Relaxed structures from a DFT study of H on P's site in GaP (F-43m)

They can include metastable forms and reference structures, such as a clean host or a free molecule. Learned potentials proposed many of the starting structures, and made any amorphous part.

A periodic cell (Ga27HP26, charge +2), relaxed in r2SCAN with forces of up to 0.17 eV/Å left:
54
Lattice="-8.178 0 8.178 0 8.178 8.178 -8.178 8.178 0" pbc="T T T"
Ga -5.432 5.436 0.031
Ga -5.45 2.729 2.728
Ga -8.144 5.438 2.747
Ga -2.763 5.497 2.744
Ga -0.224 2.976 2.978
P -4.088 4.088 4.088
P -6.82 6.851 4.071
P -9.542 9.511 4.119
Ga -5.432 5.497 5.415
Ga -2.766 8.171 5.409
Ga -2.719 2.761 5.461
Ga -10.893 5.461 5.463
Ga -0.015 5.46 5.453
Ga -8.147 8.175 5.49
Ga -5.428 10.892 5.486
P -6.835 4.115 6.794
P -9.531 6.815 6.824
P -4.088 6.824 6.821
P -12.238 9.508 6.814
P -6.803 9.549 6.832
P -9.523 12.268 6.831
Ga -0.269 7.914 7.912
Ga -5.196 2.978 7.955
Ga -8.16 5.485 8.192
Ga -2.724 5.459 8.162
Ga -10.865 8.175 8.208
Ga -5.451 8.183 8.183
Ga -8.162 10.907 8.192
Ga -2.746 10.899 8.189
P -9.559 4.116 9.517
P -6.807 6.826 9.549
P -12.287 6.852 9.534
P -4.094 9.546 9.541
P -9.522 9.549 9.552
P -12.234 12.288 9.599
P -6.805 12.267 9.551
P -9.547 14.976 9.59
H -14.57 9.215 9.955
Ga -5.449 5.502 10.91
Ga -13.664 8.249 10.871
Ga -8.172 8.184 10.905
Ga -2.753 8.205 10.9
Ga -10.866 10.892 10.929
P -9.534 6.822 12.266
P -6.814 9.546 12.263
P -12.28 9.564 12.252
P -14.94 12.286 12.299
P -9.529 12.28 12.282
P -12.251 15.007 12.282
Ga -5.458 8.202 13.603
Ga -8.166 10.9 13.61
P -9.573 9.568 14.959
P -12.252 12.278 15.002
P -14.947 14.978 14.99

A periodic cell (Ga27HP26), relaxed in r2SCAN with forces of up to 0.16 eV/Å left:
54
Lattice="-8.178 0 8.178 0 8.178 8.178 -8.178 8.178 0" pbc="T T T"
Ga -8.09 8.043 0.085
Ga -5.528 8 2.646
Ga -2.684 0.065 2.74
Ga -5.443 2.734 2.731
P -9.417 9.641 3.969
P -4.085 4.104 4.09
P -6.854 6.77 4.116
Ga -10.905 5.472 5.447
Ga -8.187 8.235 5.409
Ga -5.436 0.064 5.49
Ga -8.177 2.741 5.487
Ga -2.723 2.749 5.453
Ga -5.43 5.469 5.464
P -6.853 4.17 6.816
P -4.084 6.849 6.815
P -9.58 6.906 6.773
P -6.811 9.566 6.795
P -9.534 12.283 6.818
P -12.385 9.642 6.935
Ga -8.216 5.567 8.138
Ga -10.864 2.74 8.174
Ga -2.726 5.477 8.159
Ga -10.944 8.237 8.164
Ga -5.449 8.222 8.174
Ga -8.179 10.912 8.174
Ga -5.421 13.574 8.159
Ga -5.706 2.865 8.409
P -9.537 4.169 9.5
P -12.236 6.771 9.496
P -6.815 6.87 9.536
P -9.556 9.565 9.54
P -4.067 9.567 9.537
P -6.81 12.256 9.543
H -14.935 8.321 9.597
P -12.278 12.347 9.573
P -9.544 14.967 9.597
Ga -7.945 2.865 10.65
Ga -10.89 5.469 10.923
Ga -5.417 5.571 10.936
Ga -8.177 8.221 10.902
Ga -10.952 10.911 10.89
Ga -8.194 13.574 10.934
P -12.354 9.5 12.174
P -9.536 6.848 12.266
P -6.816 9.567 12.284
P -9.575 12.233 12.287
P -14.957 12.348 12.253
P -12.228 15.086 12.303
Ga -8.193 5.477 13.625
Ga -10.908 8.211 13.621
Ga -13.638 10.912 13.577
P -12.243 12.234 14.957
P -14.936 14.966 14.987
P -9.46 9.505 15.069

A periodic cell (Ga27HP26, charge -4), relaxed in r2SCAN:
54
Lattice="-8.178 0 8.178 0 8.178 8.178 -8.178 8.178 0" pbc="T T T"
P -9.527 9.537 4.044
P -4.102 4.114 4.066
P -6.855 6.804 4.094
Ga -2.689 2.731 5.383
Ga -5.512 5.458 5.446
Ga -8.241 8.127 5.436
P -12.219 9.546 6.735
P -6.81 4.026 6.848
P -9.56 6.753 6.839
P -4.098 6.83 6.785
P -6.85 9.526 6.79
P -9.542 12.303 6.794
Ga -13.621 5.498 8.144
Ga -10.839 2.701 8.175
Ga -8.222 5.355 8.219
Ga -2.705 5.519 8.198
Ga -10.965 8.122 8.177
Ga -5.472 8.173 8.165
Ga -13.578 10.85 8.179
Ga -8.201 10.913 8.164
Ga -15.993 8.508 8.644
H -13.792 9.664 9.242
P -6.838 6.788 9.536
P -9.582 9.531 9.527
P -4.094 9.52 9.547
P -12.25 12.291 9.521
P -6.84 12.288 9.535
P -9.494 3.988 9.63
P -12.354 6.869 9.579
P -9.524 15.033 9.551
Ga -14.162 8.477 10.596
Ga -16.022 10.484 10.633
Ga -10.92 5.472 10.802
Ga -8.216 8.161 10.904
Ga -10.996 10.855 10.936
Ga -5.469 10.909 10.892
Ga -13.669 13.571 10.92
Ga -8.242 13.631 10.943
Ga -10.909 16.312 10.936
P -12.412 9.442 12.171
P -15.072 12.218 12.213
P -9.58 6.811 12.268
P -6.827 9.524 12.267
P -9.568 12.192 12.29
P -12.296 14.946 12.271
Ga -13.649 10.896 13.55
Ga -10.924 8.295 13.598
Ga -10.939 13.569 13.648
Ga -16.287 13.676 13.619
Ga -8.227 10.828 13.704
Ga -13.648 16.314 13.651
P -12.295 12.197 15.009
P -15.034 15.059 15.042
P -9.48 9.414 15.099

A periodic cell (Ga27HP26, charge +1, atomic moments summing to 0.5 μB), relaxed in r2SCAN with forces of up to 0.18 eV/Å left:
54
Lattice="-8.178 0 8.178 0 8.178 8.178 -8.178 8.178 0" pbc="T T T"
Ga -5.537 8.156 2.643
Ga -2.751 5.49 2.739
Ga -0.209 2.974 2.918
P -4.091 4.094 4.081
P -6.84 6.811 4.081
P -9.546 9.528 4.098
Ga -5.433 5.488 5.423
Ga -5.438 10.879 5.443
Ga -2.719 2.772 5.455
Ga -8.161 8.18 5.465
P -6.856 4.126 6.776
P -9.551 6.827 6.802
P -4.087 6.825 6.814
P -12.254 9.526 6.805
P -6.811 9.547 6.816
P -9.525 12.278 6.826
Ga -5.261 2.971 7.965
Ga -8.179 5.497 8.172
Ga -2.688 5.502 8.162
Ga -10.888 8.18 8.193
Ga -5.449 8.188 8.174
Ga -8.17 10.908 8.183
Ga -2.728 10.88 8.153
Ga -5.437 13.604 8.166
Ga -16.255 8.212 8.27
P -9.574 4.124 9.495
P -12.275 6.813 9.513
P -6.817 6.832 9.535
P -9.536 9.547 9.542
P -4.09 9.548 9.537
P -6.811 12.268 9.542
H -14.897 8.749 9.636
P -12.241 12.3 9.571
P -9.511 15.014 9.572
Ga -5.458 5.495 10.895
Ga -8.179 8.187 10.904
Ga -2.74 8.185 10.891
Ga -10.909 10.88 10.914
Ga -5.454 10.908 10.899
Ga -8.187 13.607 10.915
P -12.316 9.511 12.213
P -9.539 6.825 12.266
P -6.816 9.547 12.262
P -14.959 12.301 12.293
P -9.555 12.253 12.27
P -12.26 15.001 12.269
Ga -10.91 8.191 13.621
Ga -5.462 8.183 13.611
Ga -8.199 10.882 13.622
Ga -10.906 13.627 13.625
Ga -8.188 5.503 13.664
P -9.503 9.515 15.026
P -12.259 12.251 14.975
P -14.958 15.011 15.02
